Computed values

| Formula | Symmetry | Case | Functional | Volume [A^3/atom] | measured |
|---|---|---|---|---|---|
| trigonal Ge3Br2I4 | P-3m1, No. 164 | -2% biaxial strain in the (0001) plane | rev-vdW-DF2 | 33 | - |
| ZrSiO4 | P21/c | - | r²SCAN | 10 | ZrSiO4 (I41/amd): volume = 10.93 Å³/atom (diffraction) |
| PtGe4STe4 | Cm | - | rVV10 | 27 | - |
| rhombohedral PbCaF4 | R-3m, No. 166 | - | GGA-PBEsol | 15 | - |